First-principles data

LuMnCoSi2 (space group P4/nmm) / r2SCAN (remark: the magnetic order is undecided) / net spin moment 0.42 Bohr magnetons per atom
GdNi3O6 (space group C2/m) / r²SCAN+U / mean atomic volume 11.6 Å³/atom
InAlSnO5 (space group Pbam) / r²SCAN+rVV10 / mean atomic volume 11.2 Å³/atom
RuPd3P5 (space group Cc) / r²SCAN+rVV10 / heat of formation -0.49 eV per atom
La2SnO5 (space group P-3m1) / r²SCAN+rVV10 / mean atomic volume 15.1 Å³/atom
K2Pr2Sb2O (space group I4/mmm) / r2SCAN / mean atomic volume 32.4 Å³/atom
Fe3CoRh4 (space group Im-3m) / r2SCAN / heat of formation -0.18 eV per atom
CdZnTe2 (space group P-4m2) / r2SCAN / shear modulus of elasticity 18 GPa / Young's modulus E 49 GPa
PtAu2O5 (space group P-1) / r2SCAN / heat of formation -0.20 eV per atom
Pb2NiSi2O7Br (space group P4bm) / HSE06 / net spin moment 0.00 Bohr magnetons per atom
CrNb5O6 (space group P4/mmm) / r2SCAN / net spin moment 0.00 Bohr magnetons per atom
Mn8B (space group Fm-3m) / r2SCAN / heat of formation 0.01 eV per atom
NaRuO3 (space group R-3c) / r2SCAN / maximum local magnetic moment 1.29 μ_B / magnetization 0.00 T / energy of the lowest non-ferromagnetic order relative to the ferromagnetic state -171 meV per magnetic atom
InGa3O6 (space group Cm) / HSE06 / calculated minimum direct band gap 3.61 eV / calculated band gap in the presence of spin-orbit coupling 3.35 eV; vs lab value: (In0.25Ga0.75)2O3 (alloy): band gap = 4.55 eV (PLD film); In0.5Ga1.5O3 (alloy, monoclinic beta-Ga2O3 type (dominant), C2/m): band gap = 4.55 eV (film)
RbK7SrMgW4ReO20(AsO4) (space group P1), no spin / HSE06 / calculated band-gap energy 4.20 eV
MgNiMnO4 (space group Cmmm) / r²SCAN+U / maximum local magnetic moment 2.66 μ_B / magnetization 0.00 T / energy of the lowest non-ferromagnetic order relative to the ferromagnetic state -25.3 meV per magnetic atom
Co2Ni4Si3 (space group Amm2) / r2SCAN / maximum local magnetic moment 1.10 μ_B / magnetization 0.00 T / abs(P(EF)) 0.00 % / energy of the lowest non-ferromagnetic order relative to the ferromagnetic state -28 meV per magnetic atom
AgGa4P3Se2 (space group R-3m) / r²SCAN+rVV10 / mean atomic volume 21.1 Å³/atom
YZrAsS5 (space group P21) / r²SCAN+rVV10 / heat of formation -1.45 eV per atom
Si3B2N6 (space group R-3c) / r2SCAN / heat of formation -0.69 eV per atom
Ba5Fe8Co2As10 (space group I4/m), (110) surface plane / r2SCAN / specific surface energy 1.13 J m-2
V4CrRh (space group P3m1) / r2SCAN / theoretical density 7.62 g/cm3 / E_hull (compound itself excluded from the hull) 58 meV per atom / E_coh 4.80 eV per atom / electronic density of states at the Fermi level N(EF) 0.56 per eV per atom
TaMn (space group R-3m), (0001) surface plane / r2SCAN / specific surface energy 2.66 J m-2
BiCu4O3 (space group P-1) / r²SCAN+rVV10 (remark: the magnetic order is undecided) / net spin moment 0.10 Bohr magnetons per atom
Y2Ge3N4 (space group Imm2) / r2SCAN / mean atomic volume 14.5 Å³/atom
LaCo4B (space group P6/mmm), compare: mixture / RPBE against the same mixture / RPBE energy relative to the mixture of competing phases 40 meV per atom
PbTaS2 (space group P63/mmc) / r²SCAN+rVV10 / heat of formation -1.02 eV per atom
Cd2SnAs2 (space group P-3m1), (0001) surface plane / r²SCAN+rVV10 / specific surface energy 0.51 J m-2
Bi3GaSe6 (space group Pnma) / r²SCAN+rVV10 / mean atomic volume 29.3 Å³/atom
CuPdO2 (space group P2/m) / r²SCAN+U / shear modulus of elasticity 37 GPa / Young's modulus E 103 GPa
Fe2PdS4 (space group I4/m) / r²SCAN+rVV10 / net spin moment 0.00 Bohr magnetons per atom
La2NiMnO6 (space group P-62c), transition: Néel / HSE06 fit to orders, Monte Carlo / Néel temperature TN from a fit to HSE06 energies of magnetic orderings 246 K